Compound	Symmetry	System	Method	Result	experiment
Cr3VSi4	R3, rhombohedral	(0001) plane strained biaxially by +0.8%	GGA-PBEsol	lattice parameter a 6.513 Å; unit-cell parameter c 7.947 Å; crystal density 5.448 g/cm3; mean nearest-neighbor separation 2.315 Å; d_min(Si–first shell) 2.296 Å; longest Si bond length in the first coordination shell 2.876 Å	-
MnRh3B2C2	P-6m2	-2.4% uniaxial strain along [0001]	LDA	lattice parameter a 3.197 Å; unit-cell parameter c 8.372 Å; crystal density 9.170 g/cm3; mean nearest-neighbor separation 1.961 Å; d_min(C–first shell) 1.523 Å; longest C bond length in the first coordination shell 1.523 Å	-
TaSiCSn	Pmm2, orthorhombic	under 10 GPa pressure	r²SCAN	lattice parameter a 2.915 Å; b-axis length 2.988 Å; unit-cell parameter c 7.235 Å; crystal density 8.953 g/cm3; mean nearest-neighbor separation 2.102 Å; d_min(Ta–first shell) 2.643 Å	-
Cd5S3Se2	R3m	-	GGA-PBEsol	lattice parameter a 4.195 Å; unit-cell parameter c 51.43 Å; crystal density 5.186 g/cm3; mean nearest-neighbor separation 2.555 Å; d_min(S–first shell) 2.524 Å; longest S bond length in the first coordination shell 2.547 Å	-
VTa3C4	P21/m, monoclinic	-	GGA-PBEsol	lattice parameter a 5.360 Å; b-axis length 3.100 Å; unit-cell parameter c 10.25 Å; crystal density 12.70 g/cm3; mean nearest-neighbor separation 2.162 Å; lattice angle β of the conventional cell 99.79 °	-
Mn3ZrBa4O12	R-3m, rhombohedral	-	PBE+U	lattice parameter a 5.789 Å; unit-cell parameter c 28.54 Å	-
Al2NP	R3m, rhombohedral	ε_[1-100] = -1%, uniaxial	GGA-PBEsol	lattice parameter a 3.423 Å; unit-cell parameter c 17.46 Å; crystal density 2.762 g/cm3; mean nearest-neighbor separation 2.022 Å; d_min(N–first shell) 1.901 Å; longest N bond length in the first coordination shell 2.055 Å	-
SrKCO3F	P-6m2, hexagonal	-	GGA-PBE	lattice parameter a 5.327 Å; unit-cell parameter c 4.766 Å; crystal density 2.916 g/cm3; mean nearest-neighbor separation 1.850 Å; d_min(Sr–first shell) 2.383 Å; longest Sr bond length in the first coordination shell 2.674 Å	a = 5.26, c = 4.696 Å
SnGeSTe	R3m, rhombohedral	(0001) plane strained biaxially by -1.2%	GGA-PBEsol	lattice parameter a 4.063 Å; unit-cell parameter c 20.81 Å; crystal density 5.878 g/cm3; mean nearest-neighbor separation 2.772 Å; d_min(Sn–first shell) 2.729 Å; longest Sn bond length in the first coordination shell 2.729 Å	-
Au12Eu2As6P	P-3, trigonal	-	PBE+U	lattice parameter a 10.09 Å; unit-cell parameter c 4.971 Å	-
NbTaAl2O8	Cm, monoclinic	(001) plane strained biaxially by +1.5%	GGA-PBE	lattice parameter a 12.44 Å; b-axis length 3.858 Å; unit-cell parameter c 6.475 Å; crystal density 5.119 g/cm3; mean nearest-neighbor separation 1.887 Å; d_min(Al–first shell) 1.825 Å	-
LiGa3	Pm-3m, cubic	-	GGA-PBE	lattice parameter a 4.082 Å; crystal density 5.275 g/cm3; mean nearest-neighbor separation 2.887 Å; d_min(Li–first shell) 2.887 Å; longest Li bond length in the first coordination shell 2.887 Å	-
Al4CuNiW2	P4/mmm, tetragonal	(001) plane strained biaxially by +1.6%	GGA-PBEsol	lattice parameter a 3.867 Å; unit-cell parameter c 7.492 Å; crystal density 8.861 g/cm3; mean nearest-neighbor separation 2.681 Å; d_min(Ni–first shell) 2.670 Å; longest Ni bond length in the first coordination shell 2.735 Å	-
ordered NbAs0.25P0.75	Cm, monoclinic	(100) plane strained biaxially by -0.8%	GGA-PBE	lattice parameter a 12.06 Å; b-axis length 3.334 Å; unit-cell parameter c 6.735 Å; crystal density 6.890 g/cm3; mean nearest-neighbor separation 2.543 Å; d_min(P–first shell) 2.532 Å	-
ordered W0.4Mo0.6	R-3m, rhombohedral	under 2.5 GPa pressure	GGA-PBEsol	lattice parameter a 2.957 Å; unit-cell parameter c 31.08 Å; crystal density 13.87 g/cm3; mean nearest-neighbor separation 2.680 Å; d_min(W–first shell) 2.689 Å; longest W bond length in the first coordination shell 2.957 Å	-
CoFe	Cmmm	-	GGA-PBEsol	lattice parameter a 2.779 Å; b-axis length 3.975 Å; unit-cell parameter c 3.939 Å; crystal density 8.761 g/cm3; mean nearest-neighbor separation 2.410 Å; d_min(Fe–first shell) 2.410 Å	CoFe (phase not stated): density = 8.3 g/cm³ (Permendur, nominal 50% Co)